Computed values

With vdW-DF3-opt2, we obtain for Sc4CoCu3 (space group Pmm2) a density of states within about 0.2 eV of the Fermi level of 0.739 states/eV per atom. With DFT-r2SCAN, we obtain for BaYAgSe3 (space group Cmcm) (+1% (001) biaxial strain) a calculated smallest direct gap of 1.957 eV. With EAM (force field), we obtain for Fe4Pt5Ni (space group P4/mmm) (remark: without LO-TO splitting) a top optical phonon of 238 cm-1. With DFT-PBEsol, we obtain for GaAl6NAs6 (space group Cm) (+1.2% uniaxial strain along [100]) a volume of 20.6 Å³/atom. With DFT-r2SCAN, we obtain for Cd2SnPbPAs3 (space group P1) (+2% (001) biaxial strain) a volume of 28.9 Å³/atom. With HSE06+BSE, we obtain for LiP3O8 (space group C2/m) a binding energy of the lowest direct exciton of 1.616 eV and a refractive index at 589 nm with excitons of 1.646. Calculations on Bi2TaSbO8 (space group P2/c) with DFT-PBEsol yield a mean electron mass of 1.12 m_e. With DFT-HSE06, we obtain for MnFe8Ni3 (space group Pmmm) a volume of 12.4 Å³/atom. With DFT-r2SCAN, we obtain for Ca2RhAlO6 (space group C2/m) an energy of formation of -2.47 eV/atom. Calculations on PbCdS2 (space group P3m1) (at 0.5 GPa) with DFT-r2SCAN yield a volume of 29.6 Å³/atom. With DFT-r2SCAN, we obtain for Mg2Pd (space group Fm-3m) an elastic constant C44 of 16.90 GPa, a Poisson's ratio (Hill average) of 0.349, a longitudinal speed of sound in a polycrystal of 4.631 km/s, a transverse speed of sound in a polycrystal of 2.228 km/s and an elastic Debye temperature of 272.7 K. Calculations on iron digermanide (FeGe2) (space group P4/mmm) (AFM, alternating (110) planes) with AM05 yield a density of states within about 0.4 eV of the Fermi level of 0.585 states/eV per atom and a largest spin moment on one atom of 0.000 μB. In experiments on FeGe2 (I4/mcm), the ordered moment is 1 μB (for Fe, 4.2 K, approximate). Calculations on Pd2PtC2 (space group C2) with DFT-r2SCAN yield a shortest distance from Pd to its first shell of neighbours of 2.032 Å and a longest distance from Pd to its first shell of neighbours of 2.207 Å. With rVV10+SOC, we obtain for cubic Laves phase HfW2 a density of states within about 0.2 eV of the Fermi level of 0.454 states/eV per atom. Calculations on Ir2Sn2SeS (space group Pc) (-1.2% biaxial strain in the (010) plane) with SevenNet-0 (machine-learned potential) yield a volume of 19.7 Å³/atom. With DFT-r2SCAN, we obtain for BaLaFeAsO6 (space group Cm) a largest spin moment on one atom of 3.605 μB. Calculations on GaSiP (space group R3m) with SCAN yield a hole mass (harmonic mean over directions) of 0.271 m_e. With r2SCAN+D3(BJ), we obtain for ordered In0.625Ga0.375Te0.5Se0.5 (space group P3m1) (at 2 GPa) a calculated band gap of 0.37 eV. Calculations on Li2CdSiS2Se2 (space group Cc) with DFT-r2SCAN yield an onset of strong absorption (10 per μm) of 3.579 eV, a reflectance at 589 nm of 17.18 %, a refractive index at 589 nm of 2.416, an extinction coefficient at 589 nm of 0.000, a refractive index at 193 nm of 2.334 and an extinction coefficient at 193 nm of 1.216. With DFT-HSE06, we obtain for Nb3Ru5Co4 (space group Pmmm) an energy of formation of 0.04 eV/atom. Calculations on TiPtS2Se2 (space group P-3m1) (-0.75% (11-20) biaxial strain) with rVV10 yield a volume of 21.0 Å³/atom. Calculations on Ag2GeS3 (space group Cmc21) (-2.4% uniaxial strain along [010]) with PET-MAD-S 1.6 (machine-learned potential) yield a volume of 22.3 Å³/atom. In the lab, unstrained Ag2GeS3 (Cmc21) shows a volume of 22.06 Å³/atom (diffraction). Calculations on Ba2SO (space group Pmma) (P2/m order with 50% unlike pairs) with DFT (LDA) (remark: doubtful: it includes the strain energy of another functional's geometry) yield an energy relative to the Pnnm order of -19.32 meV/atom. With DFT-r2SCAN, we obtain for cadmium gallium telluride (CdGa2Te4) (space group P-42m) an energy of formation of -0.45 eV/atom.